Task: estimate the PET-OMAD-S (machine-learned potential) result for O4SnW [Pnna] (-1% equibiaxial strain in (100)).
Answer: strain energy per atom 1.348 meV atom⁻¹ and mean in-plane stress (negative in compression) -1.680 GPa

Q: What does PBEsol give for BeSeO4 [I-4] (on the lattice of BeSO4)?
A: The static dielectric constant is 5.

Q: What does PBE give for MoSi4Ti3 [Pm]?
A: The average DOS within approximately ±0.2 eV of the Fermi level is 0.587 states/eV per atom.

Q: What does vdW-DF2 give for GeSi [Imm2] (+1% equibiaxial strain in (010))?
A: The me* is 0.25 m_e.

Task: estimate the PBE result for H3In [R-3c] (lattice parameters set to RuH3 values).
Answer: mean nearest-neighbour distance 1.737 Å and average distance from the In site to its 6 nearest neighbors 1.916 Å

Task: estimate the PBE result for L10 NiFe [P4/mmm] (-0.5% biaxial strain in the (001) plane).
Answer: lowest optical phonon frequency at Γ (imaginary shown as negative) 203.2 1/cm

Q: What does PBEsol give for AlInO4Zn [Imma]?
A: The Debye temperature derived from elastic moduli is 547.7 K.

Task: estimate the LDA result for a sheet of AsBiSe2Te (in-plane εxx = εyy = +2%) (remark: doubtful).
Answer: E_vac − E_CBM 5.6 eV

Task: estimate the PET-OMAD-S (machine-learned potential) result for TaGeSi [I4mm] (+1.5% biaxial strain in the (001) plane).
Answer: strain energy per atom 6.432 meV atom⁻¹ and mean in-plane stress (negative in compression) 4.423 GPa

Task: estimate the PBE+D3(BJ) result for WMoS4 [Pm] (+2.25% biaxial strain in the (001) plane).
Answer: largest Mo–ligand distance in the first coordination shell 2.425 Å and perpendicular strain ε⊥ along the (001) normal -1.134 %

Q: What does rev-vdW-DF2 give for a sheet of Ge4SSeTe2 (in-plane εxx = εyy = +2%)?
A: The mean nearest-neighbour distance is 2.596 Å, the vertical height h between the lowest and highest atoms is 8.705 Å, the shortest Ge–neighbor distance in the first coordination shell is 2.412 Å and the largest Ge–ligand distance in the first coordination shell is 2.781 Å.

Q: What does PBEsol give for MnCo [P-6m2] (-1.5% uniaxial strain along [0001])?
A: The average DOS within approximately ±0.2 eV of the Fermi level is 1.266 states/eV per atom, the average vF is 3.206 10⁵ m/s, the strain energy per atom is 3.733 meV atom⁻¹ and the uniaxial tensile stress (negative in compression) is -8.017 GPa.

Q: What does r2SCAN give for hexagonal Si2Y?
A: The V/N is 19 A^3/atom.
As measured, it has a volume of 17.53 Å³/atom (diffraction).

Task: estimate the revPBE result for a sheet of GeSb2SeTe3 (remark: doubtful).
Answer: ionization potential (IP) 5.7 eV

Q: What does LDA give for HfNi2Sn2Zr [R3m]?
A: The hole effective mass (harmonic mean over directions) is 0.589 m_e.

Task: estimate the MEAM (force field) result for Co2FeMn [P4/mmm].
Answer: V/N 11 A^3/atom

Q: What does PBEsol give for ClNa3O [Pm-3m] (+2% equibiaxial strain in (111))?
A: The static dielectric constant is 20.

Task: estimate the PBE result for wurtzite CdTe [P63mc].
Answer: heat of formation -0.4 eV atom⁻¹
Experiment gives CdTe (F-43m) a formation enthalpy of -92.5 kJ/mol (single crystal, 298 K).

Task: estimate the PBEsol result for TaVO5 [P2/m].
Answer: a-axis length 5.422 Å, cell parameter along the b axis 3.423 Å, c-axis length 11.80 Å, ρ 4.730 g/cm^3, mean nearest-neighbour distance 1.785 Å and angle between the a and c axes of the conventional cell 91.65 °

Task: estimate the LDA result for BP [P-6m2].
Answer: GH 48.84 GPa, polycrystalline Young's modulus (Hill) 120.1 GPa, total-energy difference E − E_P63/mmc 2.83 meV atom⁻¹ and Poisson's ratio (Voigt–Reuss–Hill average) 0.229
In the lab, BP (F-43m) shows a shear modulus of 157 GPa (polycrystal, derived from nanoindentation modulus and X-ray bulk modulus), a Young's modulus of 324 GPa and a Poisson's ratio of 0.15 (polycrystal, derived from nanoindentation modulus and X-ray bulk modulus).

Task: estimate the CHGNet 0.3.0 (machine-learned potential) result for O5SbTa [I4mm].
Answer: bulk elastic modulus 115 GPa

Q: What does PET-OMAD-S (machine-learned potential) give for In2GaPAs2 [P3m1]?
A: The lowest optical phonon frequency at Γ (imaginary shown as negative) is 37.72 1/cm.

Task: estimate the HSE06 result for A-type Gd2O3 (+2% equibiaxial strain in (0001)).
Answer: calculated band-gap energy 5.2 eV
In the lab, unstrained Gd2O3 (Ia-3) shows a band gap of 5.6 eV.

Task: estimate the PBE result for BaO2SSn [P4/mmm] (under 5 GPa pressure).
Answer: volume change -5.074 %